## ordered Mg0.25Zn0.75O in P3m1, Cu(Mg), 1-in-4 replacement
HSE06 results
remark: doubtful
computed widest gap near the Fermi level: 2.774 eV
lab value: Mg0.25Zn0.75O (alloy, wurtzite, P63mc): band gap 3.8 eV (film, 300 K, optical absorption)

## ordered CdSe0.25Te0.75 in P3m1, neutral V(Se), 32 atoms/cell
PBEsol results
computed widest gap near the Fermi level: 0.561 eV
computed gap between filled and empty levels: 0.561 eV

## zinc blende InP in F-43m, Sn(In), doped with 12.5% tin
r2SCAN results
computed widest gap near the Fermi level: 0.531 eV
computed gap between filled and empty levels: 0.000 eV
lab value: undoped InP (zinc blende, F-43m): band gap 1.34 eV (300 K)

## Y2Sc2In3N7 in Imm2
HSE03 results
computed widest gap near the Fermi level: 2.057 eV
computed gap between filled and empty levels: 2.057 eV

## Ge2Sc2Te5 in P-3m1, neutral H(i), 36 atoms/cell
r2SCAN0 results
computed widest gap near the Fermi level: 1.669 eV
computed gap between filled and empty levels: 1.669 eV
net spin moment of the cell: 1 μB
largest spin moment on one atom: 0.705 μB

## In3Al2PAs4 in Cm, Cd(Al) (site 2 of 2), 1-in-6 replacement
r2SCAN+D3(BJ) results
computed widest gap near the Fermi level: 0.917 eV
computed gap between filled and empty levels: 0.000 eV

## GaInO3 in R32, Mg substituting for In, 1 in 8
r2SCAN results
computed widest gap near the Fermi level: 2.509 eV
computed gap between filled and empty levels: 0.000 eV
lab value: undoped GaInO3 (β-Ga2O3 type, C2/m): band gap 3.3 eV (approximate)

## K2PtCl4 in P4/mmm
r2SCAN results
computed widest gap near the Fermi level: 2.167 eV
computed gap between filled and empty levels: 2.167 eV

## LuTaO4 in P2/c, Hf(Ta), 1-in-4 replacement
WC results
computed widest gap near the Fermi level: 4.346 eV
computed gap between filled and empty levels: 0.000 eV

## TaNbO5 in Pmm2, Mo(Ta) (5-fold site), 1-in-4 replacement
PBE results
computed widest gap near the Fermi level: 1.484 eV
computed gap between filled and empty levels: 0.000 eV

## LaYO3 in P3m1
HSE06 results
computed widest gap near the Fermi level: 5.601 eV
computed gap between filled and empty levels: 5.601 eV

## Mg4SnSiO8 in F-43m, neutral V(Mg), 28 atoms/cell
B3LYP results
computed widest gap near the Fermi level: 2.894 eV
computed gap between filled and empty levels: 1.027 eV
net spin moment of the cell: 2 μB
largest spin moment on one atom: 0.503 μB